barium niobium oxide Ba2Nb5O9 (P4/mmm, #123), +2% (001) biaxial strain / HSE06 / volume: 13.6 Å³/atom [experiment: unstrained Ba2Nb5O9 (P4/mmm): volume 13.29 Å³/atom (diffraction)]